[PBEsol] orthorhombic TlCsSiCl5Br (No. 44): volume = 27.5 Å³ per atom
[r2SCAN] rhombohedral cadmium sulfide (No. 160), under biaxial strain of +2.25% in the (0001) plane: volume = 26.0 Å³ per atom [observed: unstrained CdS (F-43m): volume 24.81 Å³/atom (diffraction)]
[HSE06] trigonal Zr2HfC3 (No. 156), under biaxial strain of +0.8% in the (0001) plane: volume = 16.3 Å³ per atom
[PET-OMAD-S (machine-learned potential)] orthorhombic CdMgSeS (No. 25): volume = 20.0 Å³ per atom
[Stillinger-Weber (force field)] trigonal Zn3HgCd2S6 (No. 156), under biaxial strain of +1% in the (10-10) plane: volume = 22.5 Å³ per atom
[PBEsol] tetragonal Al2InP3 (No. 119), +3% [001] uniaxial strain: volume = 22.2 Å³ per atom
[PET-MAD-S 1.6 (machine-learned potential)] monoclinic PbAgBr3 (No. 6): volume = 37.0 Å³ per atom
[r²SCAN+rVV10] HfRuGa5 (P4/mmm): volume = 16.5 Å³ per atom
[r2SCAN] Be3ZnSe4 (P-43m): volume = 18.5 Å³ per atom
[HSE06] hexagonal NbLiTe2 (No. 194): volume = 22.4 Å³ per atom
[r²SCAN+D3(BJ)] monoclinic Pt3SnS4Se2Te2 (No. 8): volume = 22.4 Å³ per atom
[r2SCAN] CsBC (P-6m2): volume = 15.1 Å³ per atom
[PBEsol] TiZrGe (P4/nmm): volume = 17.9 Å³ per atom
[MACE-MPA-0 (machine-learned potential)] YScGe2O7 (C2), -1.6% biaxial strain in the (001) plane: volume = 13.3 Å³ per atom
[HISS] tetragonal InAgAuPd (No. 119), under biaxial strain of -3.6% in the (100) plane: volume = 17.0 Å³ per atom
[WC] CsInO2 (R-3m): volume = 16.6 Å³ per atom
[r2SCAN] monoclinic CdPb3Se4 (No. 12), under biaxial strain of -0.75% in the (010) plane: volume = 27.6 Å³ per atom
[HSE06] ScZrSi4 (F-43m): volume = 15.3 Å³ per atom
[r²SCAN+rVV10] rhombohedral GST124 (No. 160): volume = 31.5 Å³ per atom
[Stillinger-Weber (force field)] tetragonal ZnCd2SeTe2 (No. 119): volume = 29.9 Å³ per atom
[PBEsol] cubic SnCs2H6 (No. 225): volume = 18.6 Å³ per atom
[SG4] tetragonal AgWZr (No. 129): volume = 17.8 Å³ per atom
[HSE06] tetragonal Ga2RuV5 (No. 115): volume = 13.2 Å³ per atom
[PBEsol] rhombohedral CdPt2Ba (No. 166): volume = 25.2 Å³ per atom